DFT results

Li$_{2}$Cd$_{2}$Zn [#166] by r²SCAN → heat of formation -0.21 eV atom⁻¹
LaRePO [P4/nmm] by linear response in PBEsol → EPC constant λ 0.77
PbMo$_{2}$O$_{6}$ [#123], wavelength: 633, thickness: 10 by GGA-PBEsol → lowest plasma energy ħω_p over all polarisations 2.24 eV, principal plasma energy ratio ħω_p,mid/ħω_p,max 1, transparency bandwidth above the lowest plasmon energy 0.82 eV, R at 633 nm 15 %, −ε′/ε″ (633 nm) 0.00, CIE L* 43
Na$_{3}$CaW$_{4}$O$_{7}$N$_{5}$ [#1] by r²SCAN → high-frequency dielectric constant 7.03
La$_{6}$WO$_{12}$ [#148] by r²SCAN → volume per atom 16.0 Å^3/atom
InSnP [#156] by PBEsol, Reuss's bound at 300 K → PBEsol Reuss bulk modulus K$_{R}$ at 300 K 52 GPa
Li$_{4}$IrH$_{3}$ [#166] by r²SCAN → mass density 5.18 g/cm^3, E$_{compound}$ − E$_{competing}$ phases 19 meV atom⁻¹, electronic density of states at the Fermi level N(E$_{F}$) 0.14 per eV per atom
NaAsF6 [I4/m] by r²SCAN → static dielectric constant 3.3
orthorhombic CsReO$_{4}$ by r²SCAN → mass density 5.16 g/cm^3, E$_{compound}$ − E$_{competing}$ phases -202 meV atom⁻¹, cohesive energy per atom 5.32 eV atom⁻¹; vs measured: density 4.99 g/cm³ (orthorhombic H0_4)
Ca$_{2}$H$_{2}$Br [#164] by LDA → mass density 3.16 g/cm^3, electronic density of states at the Fermi level N(E$_{F}$) 0.44 per eV per atom
hexagonal ZnIn$_{2}$S$_{4}$ [#156] by evGW0 from PBE → E$_{g}$^dir (evGW₀) 1.61 eV; vs measured: ZnIn2S4 (hexagonal, P63mc): band gap 2.4 eV (powder, UV-vis diffuse reflectance)
NaTaKr$_{2}$F$_{6}$ [#225] by r²SCAN+rVV10 → volume per atom 17.6 Å^3/atom